DFT results

Formula & Symmetry & Case & Method & Result & expt. \\
\hline
hexagonal B$_{4}$KTa & P6/mmm, hexagonal & - & DFT (r2SCAN) & net magnetization 0.00 Bohr magnetons per atom & - \\
TiSi11N16 & P-4 & - & DFT (r2SCAN) & frequency of the strongest IR mode between 770 and 1250 cm⁻¹ 824 1/cm; relative contribution of the most intense infrared peak in the range 770–1250 cm⁻¹ to the total intensity of the whole spectrum 35 %; IR intensity of the strongest mode between 770 and 1250 cm⁻¹ 14049 km/mol per formula unit; integrated infrared intensity per unit volume over the 770–1250 cm⁻¹ region 96.52 km/mol per Å³ & - \\
CsBiSnSe3 & P3m1 & - & r2SCAN, of the electrons alone & Δn 0.886; refractive index 3.317 & - \\
cubic CRh$_{3}$Th & Pm-3m, cubic & - & DFT (r2SCAN) & hyperbolic bandwidth 0.00 eV; metric chroma (C*) 6; perceptual lightness L* 73; CIELAB red–green component -3; CIELAB yellow-blue coordinate b* -5; minimum plasma energy over polarizations 3.37 eV & - \\
hexagonal AsHgS$_{3}$W$_{2}$ & P-6m2, hexagonal & - & hybrid DFT (HSE06) & E$_{f}$ -0.56 eV atom⁻¹ & - \\
trigonal LiNaO$_{2}$Zn & P3m1, trigonal & - & DFT (r2SCAN) & clamped-ion dielectric permittivity ε(∞) 3.33; lowest Γ-point optical vibrational wavenumber 152 1/cm; maximum zone-center phonon frequency with LO-TO splitting 647 1/cm & - \\
trigonal F$_{6}$KLiSi & P312, trigonal & - & r2SCAN, of the electrons alone, at long wavelengths & Δn 0.004; refractive index 1.341 & - \\
orthorhombic CsMoO$_{6}$Ta & Ima2, orthorhombic & - & r2SCAN with independent particles and G0W0's gap, at 285 nm & refractive-index anisotropy Δn at 285 nm (when below the direct energy gap) 0.388; n at 285 nm (for ħω < direct E$_{g}$) 2.81 & - \\
CsTaF6 & R-3 & - & r2SCAN+rVV10 & mean atomic volume 17.1 Å³/atom & - \\
rhombohedral KScSe$_{2}$ & R-3m, rhombohedral & - & r2SCAN+rVV10 & wavenumber of the softest optical phonon 114 1/cm; maximum zone-center phonon frequency with LO-TO splitting 299 1/cm; summed width of the hyperbolic frequency windows 116 1/cm & - \\
double perovskite tricalcium tungstate & - & - & DFT (r2SCAN) & net magnetization 0.00 Bohr magnetons per atom & - \\
half-Heusler BiLuNi & F-43m, cubic & - & DFT (r2SCAN) & calculated electronic band gap 0.21 eV & - \\
hexagonal lead chloride hydroxide & P6$_{3}$mc, hexagonal & - & DFT (r2SCAN) & E$_{f}$ -1.25 eV atom⁻¹ & Pb(OH)Cl (laurionite, Pnma): formation enthalpy = -110.1 kcal/mol \\
tetragonal LiCa$_{2}$C$_{3}$H & P4/mbm, tetragonal & - & the Wannier-Mott model (on r2SCAN's masses and permittivity) & a$_{exc}$ (Wannier-Mott) 13.0 Å; Wannier–Mott exciton Rydberg energy Ry* 0.089 eV & - \\
Na3NbO4 & C2 & - & DFT (r2SCAN) & mean atomic volume 15.1 Å³/atom & Na3NbO4 (C2/m): volume = 12.25 Å³/atom (300 K, diffraction) \\
chalcopyrite-type silver iron disulfide & - & - & hybrid DFT (HSE06) & calculated electronic band gap 1.86 eV & AgFeS2 (I-42d): band gap = 0.88 eV (nanostructure, optical measurements on nanowire ensembles) \\
rhombohedral Bi$_{2}$LiO$_{6}$Sb & R3, rhombohedral & - & hybrid DFT (HSE06) & static dielectric constant ε$_{0}$ 24.8 & - \\
trigonal ordered K$_{2.5}$Li$_{2.5}$Sb & P3m1, trigonal & - & DFT (r2SCAN) & line resistivity at 8 nm linewidth and 300 K (square cross-section, r2SCAN) 31.3 micro-ohm cm & - \\
rhombohedral lanthanum cobalt manganese oxide & R-3, rhombohedral & - & derived from r2SCAN+U and from harmonic phonons (PBEsol) & volumetric heat capacity at 298 K (PBEsol, harmonic approximation) 2.86 MJ/(m³·K) & - \\
NaCl-type tin antimonide & - & - & DFT (PBEsol) & ρ(300 K) for 8 nm × 8 nm wire 15.3 micro-ohm cm & - \\
cubic AsPa & Fm-3m, cubic & - & DFT (r2SCAN) & mean atomic volume 24.2 Å³/atom & - \\
orthorhombic Cl$_{3}$CsLiNa & Imm2, orthorhombic & - & DFT (r2SCAN) & E$_{f}$ -2.12 eV atom⁻¹ & - \\
K2Se2 & Cmce & - & r2SCAN+rVV10 & net magnetization 0.00 Bohr magnetons per atom & - \\
RbAgAu2Se2 & C2/m & element: Rb & r2SCAN+rVV10, harmonic & lowest optical phonon frequency ω$_{opt}$(Γ) in r2SCAN (< 0 if imaginary) 43 1/cm; maximum Γ-point phonon frequency ω$_{max}$ (r²SCAN, no non-analytic term correction) 252 1/cm; lowest cell-doubling phonon frequency (r2SCAN, negative if imaginary) 23 1/cm; r2SCAN most negative phonon frequency (0 if no imaginary modes) 0 1/cm; r²SCAN maximum phonon frequency ω$_{max}$ 258 1/cm; first moment of the normalized r2SCAN phonon density of states 101 1/cm & - \\
tetragonal ClF$_{4}$H$_{4}$K & I-42m, tetragonal & gap: G0W0 & the Bethe-Salpeter equation (on r2SCAN's bands) & BSE binding energy of the lowest singlet exciton 1.937 eV; energy of the first bright exciton relative to the lowest singlet exciton 0.000 meV; E(first non-dark singlet) − E(S$_{1}$) 0.000 meV; total oscillator strength density of the lowest-lying bright exciton 0.79 per nm³; oscillator strength of the first bright exciton along its strongest polarization direction 2.4 per nm³; exciton singlet–triplet splitting 273.9 meV & - \\
Hf6Ni8Be15 & Fm-3m & - & DFT (r2SCAN) & mean atomic volume 11.2 Å³/atom & - \\
AcCu2Ag3 & P6/mmm & - & DFT (r2SCAN) & mean atomic volume 19.7 Å³/atom & - \\
MgSb2O4 & P42/mbc & window: 120 400 & r2SCAN+rVV10 & position of the strongest Raman peak between 120 and 400 cm⁻¹ 302 1/cm; differential Raman cross-section per unit volume of the most intense peak between 120 and 400 cm⁻¹ 404.8 10⁻⁹ per cm and steradian; total Raman scattering efficiency in the 120–400 cm⁻¹ range (excluding LO modes) 953.2 10⁻⁹ per cm and steradian; Raman area ratio A$_{peak}$/A$_{total}$ (strongest peak within 120–400 cm⁻¹ over full spectrum) 23 %; maximum phonon frequency ω$_{max}$ at the Gamma point (no NAC) 756 1/cm & - \\
hexagonal B$_{2}$LaN$_{3}$ & P-62m, hexagonal & - & DD-r2SCANH with spin-orbit coupling & calculated electronic band gap 2.93 eV & - \\
monoclinic palladium phosphide sulfide & P2/c, monoclinic & - & r2SCAN+rVV10 & mean atomic volume 18.7 Å³/atom & - \\
Ti4AgC2I & P-6m2 & - & r2SCAN+rVV10 & theoretical density 6.24 g cm⁻³; atomisation energy per atom 5.46 eV atom⁻¹; N(E$_{F}$) 0.635 per eV per atom & - \\
CuMg2SbS4 & R3m & - & r2SCAN, of the electrons alone, at long wavelengths & Δn 0.244; refractive index 3.031 & - \\